We ran optB88-vdW on ZrPtSi [F$\bar{4}$3m] and found that its calculated band gap is 1.3 eV. We ran DFT (PBE) on AgAlOSe [R3m] and found that its calculated band gap is 0.0 eV. We ran GW (G0W0 from PBE) on rhombohedral BiAlO$_{3}$ (ε$_{biax}$ = +2% in the (0001) plane) and found that its calculated band gap is 3.8 eV. We ran revPBE+D3(BJ) on KSrCO$_{3}$F [P$\bar{6}$m2] and found that its calculated band gap is 4.4 eV. When KSrCO3F (P-6m2) is measured, the optical gap is 6.36 eV (single crystal, UV transmission cut-off wavelength). When ordered Sr$_{3}$Si$_{0.5}$Ge$_{0.5}$O [Pmma] (Pmma chemical order, 67% hetero-pairs) is calculated with HSE06@PBE, the calculated band gap is 0.8 eV. When C [Fd$\bar{3}$m] is calculated with GW (G0W0 from LDA), the calculated band gap is 5.7 eV. When it is measured, the band gap is 5.45 eV (diamond, 298 K). We ran DFT (PBE) on GaVC2 [P3m1] (biaxially strained by +3.6% in the (0001) plane) and found that its calculated band gap is 0.0 eV. We ran GW (G0W0 from PBEsol) on wurtzite GaN (ε$_{biax}$ = +1.6% in the (10$\bar{1}$0) plane) and found that its calculated band gap is 2.5 eV. In the lab, unstrained GaN (P63mc) shows a band gap of 3.3 eV (0 K, direct).